DFT results

Task: estimate the GGA-PBEsol result for Al2PSb (space group R3m, rhombohedral) (P = 4 GPa).
Answer: change in volume -5.267 %

Q: What does rev-vdW-DF2 give for the Zr-Hg compound Zr5Hg (space group P4/mmm, tetragonal)?
A: The volume is 22.6 Å³ per atom.

Task: estimate the MS2 result for Ca2NCl (space group P63/mmc).
Answer: theoretical smallest direct gap 2.781 eV

Q: What does GGA-PBEsol give for magnetite (Fe3O4) (space group Fd-3m) (+1.5% uniaxial strain along [001]) (remark: doubtful; without LO-TO splitting)?
A: The top optical phonon is 623 cm⁻¹.
In the lab, unstrained Fe3O4 (cubic spinel (above Verwey transition), Fd-3m) shows a highest zone-centre phonon of 670 cm⁻¹ (single crystal, 150 K, polarized Raman scattering).

Q: What does LDA give for ZrTiSe2Te2 (space group P2/m)?
A: The volume is 23.8 Å³ per atom.

Q: What does GGA-PBEsol give for Sb3Ga2PAs4 (space group Imm2)?
A: The energy of formation is 0.11 eV per atom.

Task: estimate the r²SCAN result for stannite CdCu2SiTe4 (ε_biax = +3% in the (110) plane, all other strains zero).
Answer: energy relative to the unstrained cell 18.28 meV/atom and mean in-plane stress, positive in tension 3.252 GPa

Q: What does GGA-PBEsol give for the Au-In compound AuIn2 (space group R-3m, rhombohedral)?
A: The lowest optical phonon at the zone centre (negative if imaginary) is 67.91 cm⁻¹.

Q: What does LDA give for Mg4SeTe3 (space group R3m, rhombohedral)?
A: The volume is 31.2 Å³ per atom.

Task: estimate the GGA-PBEsol result for the hafnium platinum silicide HfPtSi (space group Imm2, orthorhombic).
Answer: energy of formation -1.11 eV per atom

Task: estimate the GGA-PBEsol result for In5GaS8 (space group I-4) (-2% uniaxial strain along [110]).
Answer: volume 22.1 Å³ per atom

Task: estimate the mBEEF result for Ag2AuO4TiTl (space group P-42m, tetragonal).
Answer: volume 20.5 Å³ per atom